{"formula": "hexagonal WN", "sg": "P-6m2", "xc": "PBE", "volume [Å³ per atom]": 10.4, "expt.": "volume 10.23 Å³/atom (diffraction)"}
{"formula": "rhombohedral ZnSnN2", "sg": "R3m", "xc": "PBEsol+D3(BJ)", "volume [Å³ per atom]": 13.5}
{"formula": "Ag", "sg": "Fm-3m", "xc": "GFN1-xTB (tight binding)", "volume [Å³ per atom]": 18.9, "expt.": "volume 17.06 Å³/atom (diffraction)"}
{"formula": "cubic WO2", "sg": "Pa-3", "xc": "PET-OMat-S (machine-learned potential)", "volume [Å³ per atom]": 11.4, "expt.": "WO2 (P21/c): volume 11.09 Å³/atom (diffraction)"}
{"formula": "Au", "sg": "Im-3m", "xc": "PBEsol", "volume [Å³ per atom]": 17.1, "expt.": "Au (Fm-3m): volume 16.96 Å³/atom (diffraction)"}
{"formula": "CoSb3", "sg": "Im-3", "case": "+1.5% uniaxial strain along [111]", "xc": "PBE", "volume [Å³ per atom]": 23.8, "expt.": "unstrained CoSb3 (Im-3): volume 23.69 Å³/atom (diffraction)"}
{"formula": "orthorhombic ordered Sc0.5Al0.5N", "sg": "Pna21", "xc": "PBE", "volume [Å³ per atom]": 12.4}
{"formula": "CaZn2", "sg": "Imma", "xc": "PET-OMat-S (machine-learned potential)", "volume [Å³ per atom]": 21.3}
{"formula": "beta-Si3N4", "sg": "P63/m", "case": "+1% biaxial strain in the (10-10) plane", "xc": "GFN1-xTB (tight binding)", "volume [Å³ per atom]": 11.5, "expt.": "unstrained Si3N4 (P63/m): volume 10.39 Å³/atom (150 K, diffraction)"}
{"formula": "orthorhombic CaVO2Se", "sg": "Amm2", "xc": "CHGNet 0.3.0 (machine-learned potential)", "volume [Å³ per atom]": 16.4}
{"formula": "orthorhombic HfTaTi2O8", "sg": "Pmmm", "case": "(001)-plane biaxial strain: -0.5%", "xc": "CHGNet 0.3.0 (machine-learned potential)", "volume [Å³ per atom]": 11.6}
{"formula": "CdI2-type SiS2", "xc": "PET-OMAD-S+D3(BJ) (machine-learned potential)", "volume [Å³ per atom]": 16.7, "expt.": "SiS2 (I-42d): volume 21.34 Å³/atom (diffraction)"}
{"formula": "rhombohedral ordered SnS0.5Se0.5", "sg": "R-3m", "case": "(10-10)-plane biaxial strain: -3%", "xc": "PBE", "volume [Å³ per atom]": 25.5}
{"formula": "tetragonal RbSbRu2O6", "sg": "P4/mmm", "xc": "SevenNet-l3i5 (machine-learned potential)", "volume [Å³ per atom]": 12.6}
{"formula": "SrPb3", "sg": "Pm-3m", "xc": "SCAN", "volume [Å³ per atom]": 31.0, "expt.": "SrPb3 (P4/mmm): volume 30.84 Å³/atom (diffraction)"}
{"formula": "orthorhombic Fe2MnPt3Ni2", "sg": "Pmmm", "xc": "PET-OMat-S (machine-learned potential)", "remark": "not the ground state", "volume [Å³ per atom]": 13.4}
{"formula": "ilmenite-type MnSnO3", "xc": "PBEsol", "remark": "not the ground state", "volume [Å³ per atom]": 12.0, "expt.": "volume 12.02 Å³/atom (diffraction)"}
{"formula": "AgAlSSe", "sg": "Cc", "case": "+0.75% biaxial strain in the (010) plane", "xc": "PBE", "volume [Å³ per atom]": 23.5}
{"formula": "monoclinic TiSi3O8", "sg": "P2/m", "xc": "rigid-ion Morse (force field)", "volume [Å³ per atom]": 8.8}
{"formula": "AsTe", "sg": "Fm-3m", "xc": "r²SCAN", "volume [Å³ per atom]": 25.7}
{"formula": "orthorhombic PtPdSi2", "sg": "Pmc21", "xc": "SevenNet-0 (machine-learned potential)", "volume [Å³ per atom]": 15.3}
{"formula": "monoclinic ordered Ta0.4Nb0.6P", "sg": "C2/m", "xc": "SevenNet-l3i5 (machine-learned potential)", "volume [Å³ per atom]": 16.3}
{"formula": "rhombohedral ordered Sn0.1Ge0.1Si0.8", "sg": "R3m", "xc": "SevenNet-0 (machine-learned potential)", "volume [Å³ per atom]": 21.9}
{"formula": "CoAgCu", "sg": "Imm2", "case": "at 3 GPa", "xc": "PBEsol", "volume [Å³ per atom]": 12.7}
{"formula": "rhombohedral ordered Sn0.4Si0.6C", "sg": "R3m", "xc": "LDA", "volume [Å³ per atom]": 12.9}
{"formula": "rhombohedral Pt3IrAl4", "sg": "R3", "xc": "PET-OMat-S (machine-learned potential)", "volume [Å³ per atom]": 14.7}
{"formula": "triclinic InAl2Sb3", "sg": "P1", "xc": "r²SCAN", "volume [Å³ per atom]": 31.2}
{"formula": "Hf3Zr2O10", "sg": "I4/mmm", "case": "+3% biaxial strain in the (001) plane", "xc": "r²SCAN", "volume [Å³ per atom]": 11.3}
{"formula": "tetragonal Ba3TaTi2O9", "sg": "P4/mmm", "case": "-1.5% axial strain in the [100] direction", "xc": "PBE", "volume [Å³ per atom]": 13.5}
{"formula": "monoclinic Mn2SiTeO7", "sg": "Cm", "case": "(001)-plane biaxial strain: -2.4%", "xc": "PET-OMat-S (machine-learned potential)", "volume [Å³ per atom]": 12.2}
{"formula": "monoclinic GaAl2P2As", "sg": "Cm", "case": "(001)-plane biaxial strain: +3%", "xc": "SevenNet-0 (machine-learned potential)", "volume [Å³ per atom]": 22.5}
{"formula": "tetragonal NbRu2Al", "sg": "P4/mmm", "xc": "PET-OMAD-S (machine-learned potential)", "volume [Å³ per atom]": 14.4, "expt.": "NbRu2Al (Fm-3m): volume 14.43 Å³/atom (diffraction)"}